| Crystal | Symmetry | experiment | Theory | Average volume per atom [Å³ per atom] |
|---|---|---|---|---|
| trigonal lanthanum yttrium oxide | P3m1 | - | r2SCAN meta-GGA | 15 |
| YHg | Pm-3m | volume = 24.92 Å³/atom (diffraction) | r2SCAN meta-GGA | 25 |